DFT results

Crystal; Theory; Remark; Maximum zone-center phonon frequency (no LO-TO splitting) [cm⁻¹]; measured
rock-salt lithium bromide; PBE0; without LO-TO splitting; 146; LiBr (Fm-3m): highest zone-centre phonon = 171 cm⁻¹ (film, 295 K, far-infrared transmission minimum)